Crystal, Symmetry, System, Method, Remark, Result, measured
CsHoZnTe3, Cmcm, -, AM05, 4f levels left out, calculated electronic band gap 1.31 eV, "band gap 2.12 eV (orthorhombic, approximate)"
marcasite-type RuSb2, -, -, BLYP, -, a 6.105 Å; cell length b 6.878 Å; c 3.334 Å, "a = 5.951, b = 6.674, c = 3.179 Å (X-ray diffraction, on the paper's own axes)"
In1 Pd1, Pm-3m, -, r²SCAN+D3, -, enthalpy of formation -0.59 eV/atom, "formation enthalpy -122.8 kJ/mol, or -0.6364 eV/atom (powder, 320 K, liquid-tin solution calorimetry)"
orthorhombic SiP, -, -, revPBE, it relaxed far from the starting structure, enthalpy of formation -0.19 eV/atom, "formation enthalpy -62 kJ/mol (298 K, relative to white phosphorus)"
rock-salt ScN, -, -, HSE06 hybrid DFT, -, enthalpy of formation -2.08 eV/atom, formation enthalpy -313.8 kJ/mol (298.15 K)
Mg2Si, Fm-3m, -, rVV10, -, elastic constant C33 114 GPa; elastic constant C44 44.7 GPa; elastic constant C66 44.7 GPa, "C44 46.4 GPa (single crystal, 298 K, adiabatic)"
cubic spinel Ge3N4, -, -, revPBE, -, calculated Eg (direct) 1.72 eV, -
Heusler Pd2ZrAl, Fm-3m, -, rVV10, -, cell volume per atom 17.2 Å³ per atom, -
Cd2 Sb2 Sr1, P-3m1, -, r²SCAN-L, -, calculated electronic band gap 0.29 eV, -
Ge1 In2 Na2 Se6, Cc, -, revTPSS, -, a 12.678 Å; cell length b 8.368 Å; c 12.914 Å; angle β between lattice vectors a and c 108.29 deg, -
CoS2, Pa-3, -, PBE+U, -, cell volume per atom 14.8 Å³ per atom, "volume 14.16 Å³/atom (295 K, diffraction)"
Au1 Cd1 Cs1 S2, Cmme, -, HSE06 hybrid DFT, -, calculated electronic band gap 3.11 eV, Au1 Cd1 Cs1 S2 (orthorhombic): band gap 3.06 eV
Ru2Ge3, P-4c2, on the r2SCAN structure, HSE06 with spin-orbit coupling, -, calculated Eg (direct) 0.77 eV, "band gap 0.34 eV (high-temperature, thermal gap)"
L12 Zr3Al, -, -, revPBE+D3, -, cell volume per atom 19.8 Å³ per atom, volume 21.18 Å³/atom (diffraction)
jamesonite Pb4FeSb6S14, -, -, PBE+U, it relaxed far from the starting structure, net magnetization 0.16 Bohr magnetons per atom, -
HfMo2, Fd-3m, -, vdW-DF-cx, -, cell volume per atom 17.6 Å³ per atom, volume 17.97 Å³/atom (diffraction)
As2 Mn2 Zn1, P-3m1, -, revTPSS, in its own antiferromagnetic order, net magnetization 0.00 Bohr magnetons per atom, -
Ca3Fe2Si3O12 garnet, -, -, r²SCAN0, -, cell volume per atom 10.8 Å³ per atom, volume 10.96 Å³/atom (diffraction)
rock-salt EuSe, Fm-3m, -, DFT (PBEsol), -, cell volume per atom 26.5 Å³ per atom, volume 29.66 Å³/atom (diffraction)
orthorhombic LiGaSe2, -, -, r²SCAN+D4, -, a 6.846 Å; cell length b 8.227 Å; c 6.557 Å, "a = 6.832, b = 8.237, c = 6.535 Å (diffraction, on the paper's own axes)"
CdCl2-type NiI2, -, -, revPBE, "it relaxed far from the starting structure; of the electrons alone, at long wavelengths", RI 2.28; birefringence δ 1.06, -
F1 O5 Pb1 Se1 V1, Pbca, -, AM05, -, calculated Eg (direct) 2.83 eV, -
chalcopyrite ZnSnP2, I-42d, -, HSEsol, the highest polar mode's, zone-center transverse-optic mode frequency ωTO 369 cm^-1, -
PbBrF, P4/nmm, -, vdW-DF3-opt2, -, isotropic shear modulus 18.7 GPa; isotropic Young's modulus 49.7 GPa; orientation-averaged Poisson's ratio 0.325; elastic constant C11 77.9 GPa; elastic constant C12 41.9 GPa; elastic constant C13 38.7 GPa, -
CsNbB2O6, Pmn21, on the r2SCAN structure, G0W0 from PBE, -, calculated Eg (direct) 5.95 eV, -
Co2 Si1 Ti1, Fm-3m, -, HSE06+D3, -, a 5.643 Å, "a = 5.733 Å (L2_1 Heusler, 300 K)"
titanite (CaTiSiO5), C2/c, -, HSE06 hybrid DFT, -, bulk modulus 136 GPa, "bulk modulus 131.4 GPa (titanite A2/a, isothermal, high-pressure A2/a phase, fit to data above 3.6 GPa, K' fixed at 4, high-pressure X-ray diffraction)"
As2 Fe2 Sr1, I4/mmm, -, "PBEsol, harmonic, on the crystal relaxed again in that", relaxed again to a c axis 7% shorter than its ground state's; without LO-TO splitting, highest phonon wavenumber at q = 0 (without LO–TO splitting) 314 cm^-1, "highest zone-centre phonon 264 cm⁻¹ (tetragonal ThCr2Si2 type, 300 K, polarized Raman scattering)"
B1 Fe14 Y2, P42/mnm, -, MS2, -, Y spin magnetic moment ms 0.23 μB; Fe spin magnetic moment ms 2.81 μB; B spin magnetic moment ms 0.20 μB, "ordered moment 2.25 μB (for Fe, 4.2 K, 4c site, neutron diffraction)"
Li2In2GeS6, Cc, -, HSEsol, -, a 12.150 Å; cell length b 7.089 Å; c 12.107 Å; angle β between lattice vectors a and c 110.18 deg, "a = 12.165, b = 7.084, c = 12.131 Å (single crystal, 296 K, single-crystal diffraction, on the paper's own axes)"
montebrasite (LiAl(PO4)(OH)), -, -, revPBE, -, a 5.130 Å; cell length b 5.300 Å; c 7.195 Å; unit-cell parameter α 106.61 deg; angle β between lattice vectors a and c 109.09 deg; interaxial angle gamma 98.02 deg, "a = 5.18, b = 7.15, c = 5.04 Å (triclinic montebrasite, structure determination from earlier work, on the paper's own axes)"
La2MgTiO6, P21/c, -, B3LYP, -, calculated electronic band gap 5.18 eV, -